Calculated properties

Crystal	Space group	Case	Theory	Remark	Volume [Å³/atom]	experimental value
In2AlGaO6	Cm	-0.75% biaxial strain in the (001) plane	DFT-PBEsol	-	12.0	-
SeTeZn$_{2}$	P$\bar{4}$m2	-	DFT-PBEsol	-	25.1	-
Ga$_{4}$Mn	Im$\bar{3}$m	-	DFT-r2SCAN	-	17.3	-
Br$_{3}$Fe	R$\bar{3}$	under biaxial strain of -1.2% in the (0001) plane	rVV10	-	26.6	-
HgMgTe$_{3}$Zn	Imm2	under biaxial strain of +1% in the (001) plane	SevenNet-l3i5+D3(BJ) (machine-learned potential)	-	32.3	-
alpha-GeTe	R3m	-	PET-MAD-S 1.6 (machine-learned potential)	-	27.8	GeTe (Fm-3m): volume 27.16 Å³/atom (diffraction)
TaCuS2	P63mc	+3% biaxial strain in the (0001) plane	PET-OMAD-S (machine-learned potential)	-	16.4	-
LiNaNb$_{2}$Se$_{6}$	R3	-	DFT-PBE	-	24.1	-
Ge$_{3}$O$_{8}$Si	Immm	6 GPa	rigid-ion Morse (force field)	-	9.0	-
Ni$_{2}$Ta	I4/mmm	6 GPa	EAM (force field)	doubtful: it relaxed to a cell whose proportions differ from the given one's by over 8%	12.2	Ni2Ta (I4/mmm) at ambient pressure: volume 13.11 Å³/atom (diffraction)
ZrHfSe4	P-4m2	at 0.5 GPa	DFT-r2SCAN	-	23.8	-
BrCs$_{4}$I$_{3}$	Im$\bar{3}$m	1.5 GPa	PET-OMat-S+D3(BJ) (machine-learned potential)	-	41.8	-
N$_{3}$NbTa$_{2}$	P$\bar{6}$2m	under biaxial strain of -0.5% in the (0001) plane	DFT-PBEsol	-	10.6	-
Ba2SrIrO6	Fm-3m	-	DFT (LDA)	not the ground state; doubtful	14.9	Ba2SrIrO6 (R-3m): volume 15.63 Å³/atom (298 K, diffraction)
Si$_{4}$Ta$_{3}$Zr	Pm	-	DFT-PBE	-	16.0	-
wurtzite AlAs	P63mc	+3% biaxial strain in the (0001) plane	DFT-PBE	-	24.7	unstrained AlAs (F-43m): volume 22.67 Å³/atom (diffraction)
PdSi$_{4}$Ti$_{2}$Zr	Pm	-	PET-MAD-S 1.6 (machine-learned potential)	-	15.8	-
Ba$_{5}$Bi$_{3}$	P6$_{3}$/mcm	-	DFT-PBEsol	-	43.6	-
Al$_{4}$La	I4/mmm	-	CHGNet 0.3.0 (machine-learned potential)	-	21.2	-
CGeSn$_{2}$	R3m	-	DFT-PBE	-	22.7	-
thenardite (Na$_{2}$O$_{4}$S)	Fddd	under biaxial strain of +3% in the (001) plane	DFT-PBEsol	-	13.4	unstrained Na2O4S (Fddd): volume 12.67 Å³/atom (diffraction)
C$_{2}$SiTa	R3m	-	AM05	-	12.1	-
tetragonal O$_{4}$SrW	-	4 GPa	DFT-PBE	-	14.4	-
NbO$_{8}$Ru$_{3}$	Cmmm	under biaxial strain of +1% in the (100) plane	DFT-PBE	-	11.2	-
C$_{2}$TaW	P$\bar{3}$m1	-	DFT-PBEsol	-	10.9	-
Re	P6$_{3}$/mmc	-	DFT-r2SCAN	-	14.7	-
Sr4TiCr6O16	I-43m	-	PBE+U	-	18.9	-
HfO$_{6}$SnSr$_{2}$	Fm$\bar{3}$m	-	DFT-PBE	-	14.0	-
HfMoPt$_{8}$	P$\bar{1}$	-	vdW-DF	-	16.6	-
Bi$_{2}$STe$_{2}$	R$\bar{3}$m	-	PET-OMAD-S+D3(BJ) (machine-learned potential)	-	28.8	volume 32.29 Å³/atom (diffraction)
WC-type CMo	-	-	PBE+rVV10L	-	10.3	-
CdFe$_{4}$O$_{8}$Zn	F$\bar{4}$3m	-	MACE-MPA-0 (machine-learned potential)	not the ground state	11.9	-